Calculated properties

Calculations on rorisite (CaFCl) [P4/nmm] (+3% biaxial strain in the (001) plane) with PET-OMat-S (machine-learned potential) yield a volume per atom of 18 A^3/atom. Measurements on unstrained CaFCl (P4/nmm) find a volume of 17.23 Å³/atom (diffraction).
Calculations on calcite-type indium borate with PBEsol yield an effective mass of electrons of 0.43 m_e.
With PET-OMAD-S (machine-learned potential), we obtain for ordered CdTe0.75S0.25 [P-43m] a volume per atom of 32 A^3/atom.
Calculations on Heusler HfNi2Al [Fm-3m] with PBEsol yield a volume per atom of 14 A^3/atom.
Calculations on NaCl (sodium chloride) (P = 2 GPa) with PBEsol (remark: doubtful) yield a lattice thermal conductivity at 300 K, averaged over x, y and z of 8.297 W/(m·K) and a mean κ_lat of the monoisotopic crystal at T = 300 K of 8.481 W/(m·K). As measured, NaCl (Fm-3m) at ambient pressure has a thermal conductivity of 7 W/(m K) (255 K).
Calculations on LaOCl (lanthanum oxychloride) [P4/nmm] with PET-MAD-S 1.6 (machine-learned potential) yield a volume per atom of 20 A^3/atom. When it is measured, the volume is 19.47 Å³/atom (293 K, diffraction).
Calculations on D022 vanadium trialuminide with WC yield a density of states within about 0.2 eV of the Fermi energy of 0.203 states/eV per atom and a mean Fermi velocity ⟨v_F⟩ of 2.157 10⁵ m/s.
Calculations on B2 YZn [Pm-3m] (+3% uniaxial strain along [001]) with PBEsol (remark: without LO-TO splitting) yield an ω_max(Γ) of 146 cm^-1.
Calculations on cubic cadmium fluoride with WC yield a volume per atom of 13 A^3/atom. In the lab, it shows a volume of 13.03 Å³/atom (diffraction).
With PBE+D3(BJ), we obtain for ZnTe [F-43m] a volume per atom of 29 A^3/atom. Experimentally, it has a volume of 28.22 Å³/atom (diffraction).
With MEAM (force field), we obtain for moissanite-6H (silicon carbide) (initial symmetry P63mc) an energy difference ΔE with respect to the zincblende phase of 4.27 meV/atom.
Calculations on half-Heusler LiAlSi ((110) in-plane biaxial strain of -1%) with PBEsol+D3(BJ) yield a calculated energy band gap of 0.0 eV.
With PET-MAD-S 1.6 (machine-learned potential), we obtain for LiGa2 [Fm-3m] a volume per atom of 17 A^3/atom.
Calculations on TaMo2CN2 [P3m1] with PBEsol yield a formation energy per atom of -0.6 eV per atom.
With PBEsol, we obtain for HfWN [P3m1] a volume per atom of 13 A^3/atom.
Calculations on B2 CuZn (ε_biax = +2% in the (111) plane, all other strains zero) with MACE-MPA-0 (machine-learned potential) yield a lowest q = 0 optical phonon frequency ν_opt (minus sign if imaginary) of 162.8 cm^-1.